DFT results

r2SCAN meta-GGA predicts that La₂CoHfO₆ (Fm3̄m) (with the lattice vectors of La₂CoTiO₆) has a theoretical band gap of 0.0 eV.

DFT (PBEsol) gives FePtNi₂ (R3̄m) (-1% strain applied along the [0001] axis) a density of states within about 0.2 eV of the Fermi level of 1.056 states/eV per atom, a mean Fermi velocity of 3.202 10⁵ m/s, a spin polarisation near the Fermi level of -63.37 %, a largest spin moment on one atom of 2.665 μB, an energy relative to the unstrained cell of 1.229 meV/atom and a uniaxial stress, positive in tension of -3.157 GPa.

LDA (VWN) predicts that a 2D slab of Pb₂SSe has a theoretical smallest direct gap of 1.231 eV.

DFT (PBEsol) gives Fe₄CoNi₃ (I4/mmm) (+1.5% strain applied along the [001] axis) a theoretical band gap of 0.0 eV.

DFT (PBE) predicts that BaMoP₂O₈ (P3̄m1) (remark: doubtful: it includes the strain energy of another functional's geometry) has an energy of formation of -2.4 eV/atom.

DFT (PBE) predicts that Mg₄SSeTe₂ (P4/mmm) has an energy of formation of -1.0 eV/atom.

DFT (PBE) predicts that Sn₂Ge₃SiN₈ (Pm) (remark: doubtful) has a hole mass (harmonic mean over directions) of 1.690 m_e.

DFT (PBEsol) predicts that VMnAg5 (Cm) (+3.38% shear strain between [010] and [001]) (remark: not the ground state) has a density of states within about 0.2 eV of the Fermi level of 0.787 states/eV per atom, a spin polarisation near the Fermi level of 48.36 %, a largest spin moment on one atom of 3.907 μB, an energy relative to the unstrained cell of 4.245 meV/atom and a shear stress of 2.505 GPa.

DFT (PBEsol) predicts that LaAgSb₂ (P4/nmm) (-1.2% (100) biaxial strain) has an energy relative to the unstrained cell of 2.887 meV/atom and a mean in-plane stress, positive in tension of -1.464 GPa.

DFT (PBEsol) gives ZnMn₂Te₄ (Fd3̄m) a volume of 26 Å³/atom.

DFT (PBE) gives Sr₄ScNbSe₈ (C2/m) a lattice constant a of 16.50 Å, a lattice constant b of 5.113 Å, a lattice constant c of 10.23 Å, a density of 4.524 g/cm³, a mean distance to the nearest neighbour of 2.739 Å and a β of the conventional cell of 107.8 °.

r2SCAN meta-GGA predicts that SnGe3 (P63mc) (-0.5% biaxial strain in the (0001) plane) has a theoretical band gap of 0.0 eV.

MACE-MPA-0 (machine-learned potential) predicts that SnSiO₄ (F4̄3m) (remark: without LO-TO splitting) has a top optical phonon of 1032 cm-1.

GFN1-xTB (tight binding) gives Ag₂I₃ (R3̄c) (at 8 gigapascals) a volume of 27 Å³/atom.

DFT (PBE) predicts that Lu2Ni3Si5 (Ibam) has a volume of 15 Å³/atom.

DFT (PBEsol) predicts that In₂GaP₃ (P3m1) (with the lattice vectors of In₂GaAs₃) has a mean distance to the nearest neighbour of 2.536 Å and a mean distance from the P site to its 4 nearest neighbours of 2.580 Å.

DFT (PBE) gives Ni4SnSi3 (R3) a density of 7.004 g/cm³, a mean distance to the nearest neighbour of 2.370 Å, a lattice constant a of 6.548 Å, a lattice constant c of 8.384 Å and a mean distance from the Sn site to its 7 nearest neighbours of 2.611 Å.

DFT (PBEsol) predicts that Fe₂OS (P6̄m2) (at 10 gigapascals) has a lattice constant a of 2.910 Å, a lattice constant c of 5.287 Å, a density of 6.841 g/cm³, a mean distance to the nearest neighbour of 2.128 Å and a mean distance from the Fe site to its 6 nearest neighbours of 2.138 Å.

r2SCAN meta-GGA predicts that PtPdNiSi₆ (Imm2) has a density of 6.504 g/cm³, a mean distance to the nearest neighbour of 2.376 Å, a lattice constant a of 3.953 Å, a lattice constant b of 5.719 Å, a lattice constant c of 11.94 Å and a mean distance from the Pt site to its 8 nearest neighbours of 2.500 Å.

r2SCAN meta-GGA predicts that Sr₃HfTi₂O₉ (P4/mmm) (at 12 gigapascals) has a mean electron mass of 0.64 m_e.

DFT (PBEsol) gives YIn₅N₆ (P2/m) a mean distance from the In site to its 6 nearest neighbours of 2.334 Å.

In the lab, unstrained La2O3 (P-3m1) shows a band gap of 5.5 eV (optical edge). HSE06@PBE predicts that hexagonal La₂O₃ (+1% strain applied along the [112̄0] axis) has a theoretical band gap of 5.7 eV.

When TiO2 (P42/mnm) at ambient pressure is measured, the volume is 10.39 Å³/atom (300 K, diffraction). PET-OMAD-S (machine-learned potential) gives TiO2 (Pca21) (at 8 GPa) a volume of 9 Å³/atom.

HSE06@PBE predicts that Al₂PAs (Cm) has a theoretical band gap of 2.1 eV.